- orthorhombic BaSrTi2O6 [Amm2, orthorhombic]: DFT (PBEsol) ρ 5.659 g/cc, average nearest-neighbour interatomic distance 2.061 Å, cell length a 7.837 Å, lattice parameter b 5.579 Å, lattice constant c 5.592 Å, mean Ti-site bond distance (CN = 6) 1.972 Å
- rhombohedral Al2TeSe [R3m, rhombohedral]: PBE+D3 me* 0.40 m0
- orthorhombic NiGe [Pnma]: DFT (PBE) cell volume per atom 13.7 Å³/atom [measured: volume 13.40 Å³/atom (diffraction)]
- orthorhombic HfGe3O8 [Pmmm, orthorhombic]: PW91 mh* (harmonic average over directions) 1.719 m0
- zinc blende SnS: rVV10 ρ 3.610 g/cc, average nearest-neighbour interatomic distance 2.824 Å, cell length a 6.522 Å, minimum distance from Sn to any other atom 2.824 Å [measured: SnS (orthorhombic, Pnma): density 5.08 g/cm³]
- InAl3Se6 [Cm]: DFT-LDA (remark: doubtful) mh* (harmonic average over directions) 0.862 m0
- orthorhombic Mn3Ni2AgP3 [Amm2, orthorhombic], under biaxial strain of +1.6% in the (001) plane: RPBE calculated energy gap 0.00 eV
- Ga2PSb [R3m], on the lattice of In2PSb: MACE-MPA-0 (machine-learned potential) (remark: without LO-TO splitting) highest phonon wavenumber at q = 0 (without LO–TO splitting) 262 cm^-1
- PtAgCuAl [Pmmm]: r2SCAN meta-GGA first-shell Cu bond distance (max.) 2.845 Å
- orthorhombic GeSiO4 [Cmmm, orthorhombic], -2% uniaxial strain parallel to [001]: DFT (PBEsol) cell length a 6.131 Å, lattice parameter b 6.174 Å, lattice constant c 2.739 Å, ρ 5.276 g/cc, average nearest-neighbour interatomic distance 1.808 Å, minimum first-shell coordination distance d_min of O 1.786 Å
- trigonal Mo7CrN8 [P3m1, trigonal], under biaxial strain of +1.2% in the (0001) plane: DFT (PBEsol) strain energy per atom 5.019 meV atom⁻¹, mean biaxial stress (tension positive) 6.960 GPa
- HfSSe, atomically thin sheet, in-plane εxx = εyy = +2.25%: rSCAN (remark: doubtful) E_vac − E_CBM 4.86 eV
- monoclinic AgCu5Sn2 [Pm, monoclinic], under biaxial strain of +3% in the (100) plane: MACE-MPA-0 (machine-learned potential) strain energy per atom 10.40 meV atom⁻¹, mean biaxial stress (tension positive) 3.522 GPa
- orthorhombic CuCo2O2S2 [Imma, orthorhombic]: LAK (remark: doubtful) density of states within about 0.4 eV of the Fermi energy 0.431 states/eV per atom
- tetragonal FeCo2Ni [P4/mmm, tetragonal]: DFT (PBEsol) net magnetization 1.61 μB/atom
- cubic BaTiO3 [Pm-3m, cubic], with the lattice vectors of SrTiO3: GW (G₀W₀@LDA) calculated energy gap 3.32 eV [measured: unstrained BaTiO3 (Pm-3m): band gap 3.41 eV (thermal gap from high-temperature equilibrium conductivity (above 600 C), conductivity minimum vs PO2)]